Simulation summary

With PBEsol, we obtain for Bi2Ge3O9 [P63/m] ((0001) biaxial strain, ε = +1%) a volume of 15 Å³ per atom. As measured, unstrained Bi2Ge3O9 (P63/m) has a volume of 14.86 Å³/atom (diffraction).

With r²SCAN, we obtain for AlPO4 [P6422] (-2% biaxial strain in the (0001) plane) a lattice constant a of 5.012 Å, a lattice constant c of 11.54 Å, a density of 2.420 g/cm³, a mean distance to the nearest neighbour of 1.551 Å, a shortest distance from Al to its first shell of neighbours of 1.723 Å and a longest distance from Al to its first shell of neighbours of 1.723 Å. In the lab, unstrained AlPO4 (berlinite, P3121) shows a density of 2.64 g/cm³ (natural crystal). In the lab, unstrained AlPO4 (high-quartz, P6422) shows a = 5.029, c = 11.05 Å (high-temperature form).

With HSE06, we obtain for MgSb2O6 [P-421m] (on the lattice of MgBi2O6) a theoretical smallest direct gap of 1.204 eV. In the lab, unstrained MgSb2O6 (P42/mnm) shows an optical gap of 4.05 eV (the middle of three measurements from 3.86 to 4.3 eV, at an unstated temperature).

With HSE06, we obtain for MnTaO4 [P2/c] a net magnetic moment of 0.7 μB per atom.

Calculations on HfTaW6S12Se4 [Imm2] with rVV10 yield a volume of 20 Å³ per atom.

With r²SCAN, we obtain for In2CO [R-3m] a lattice constant a of 3.477 Å, a lattice constant c of 34.01 Å, a density of 7.210 g/cm³, a mean distance to the nearest neighbour of 2.241 Å, a shortest distance from In to its first shell of neighbours of 2.176 Å and a longest distance from In to its first shell of neighbours of 2.493 Å.

Calculations on ScCoCuSn [F-43m] with PBEsol yield a formation energy of -0.4 eV per atom.

With LAK, we obtain for LaRuC2 [Cmcm] a density of states within about 0.2 eV of the Fermi level of 0.494 states/eV per atom.

With PET-MAD-S 1.6 (machine-learned potential), we obtain for TiInSn [Cmcm] (remark: without LO-TO splitting) a highest zone-center phonon frequency of 226 cm⁻¹.

With MACE-MPA-0+D3(BJ) (machine-learned potential), we obtain for NdHI2 [R3m] (remark: not the ground state; without LO-TO splitting) a highest zone-center phonon frequency of 954 cm⁻¹.

Calculations on Ca2CdTe3 [Immm] with LDA yield a lowest optical phonon at the zone centre (negative if imaginary) of -34.88 cm⁻¹.

With revTPSS, we obtain for La2Si2O7 [Fd-3m] a theoretical smallest direct gap of 4.258 eV.

Calculations on Pt7Co [I4/mmm] with r²SCAN (remark: not the ground state) yield a density of states within about 0.4 eV of the Fermi level of 1.107 states/eV per atom, a shear modulus (Hill average) of 79.71 GPa, a Young's modulus (Hill average) of 216.8 GPa, a largest spin moment on one atom of 2.402 μB, a Poisson's ratio (Hill average) of 0.360 and a longitudinal speed of sound in a polycrystal of 4.291 km/s.

Calculations on MnNi2Al3 [P4/mmm] with PBEsol yield a volume of 12 Å³ per atom.

With PBEsol, we obtain for TiPd2O6 [P-31m] a theoretical smallest direct gap of 0.820 eV.

With HSEsol+SOC, we obtain for RuPtCu2Al2 [Fmm2] a volume of 14 Å³ per atom.